compound; space group; case; method; result; observed
Al1 As2 In2 Sb1; No. 156; at 6 GPa; PBE0; calculated smallest direct gap 1.098 eV; -
B1 Br1 N2 Sr2; No. 166; -; GGA-PBE; formation energy -1.6 eV per atom; -
Fe2 Mn3 Ni5; No. 123; -; PET-OMat-S (machine-learned potential); "elastic constant C11 139.4 GPa; elastic constant C12 173.6 GPa; elastic constant C13 107.1 GPa; elastic constant C33 201.2 GPa; elastic constant C44 91.64 GPa"; -
K4 P2 Zn1; No. 166; -0.5% biaxial strain in the (0001) plane; SevenNet-l3i5 (machine-learned potential); "energy relative to the unstrained cell 0.197 meV/atom; mean in-plane stress, positive in tension -0.188 GPa"; -
Ca3 Ni2 O5; No. 8; -; PBE+U; largest spin moment on one atom 1.750 μB; -
Al2 Ga1 Sb3; No. 156; -1.2% uniaxial strain along [0001]; GGA-PBE; "energy relative to the unstrained cell 1.248 meV/atom; uniaxial stress, positive in tension -1.071 GPa"; -
Cd3 P1 Sb1; No. 25; +0.5% biaxial strain in the (001) plane; GGA-PBEsol; "longest distance from Cd to its first shell of neighbours 3.490 Å; strain normal to the (001) plane -0.548 %"; -
Au2 Cr3 Pd7; No. 59; -; GGA-PBE; "lattice constant a 5.577 Å; lattice constant b 13.72 Å; lattice constant c 4.845 Å"; -
Br2 Cl1 K1; No. 123; -; GGA-PBEsol; formation energy -1.1 eV per atom; -
Ca2 Hf1 O6 Sn1; No. 87; -; r²SCAN; calculated band gap 4.7 eV; -
Li1 Na1 Nb1 S2; No. 156; -; revTPSS; density of states within about 0.2 eV of the Fermi level 0.434 states/eV per atom; -
corundum-type indium oxide; -; +0.75% uniaxial strain along [11-20]; GGA-PBEsol; "lattice constant a 5.516 Å; lattice constant c 14.52 Å; density 7.195 g/cm³; mean distance to the nearest neighbour 2.133 Å; shortest distance from O to its first shell of neighbours 2.133 Å; longest distance from O to its first shell of neighbours 2.267 Å"; "unstrained In2O3 (R-3c): a = 5.487, c = 14.51 Å (diffraction); unstrained In2O3 (α, corundum, R-3c): density = 7.3115 g/cm³"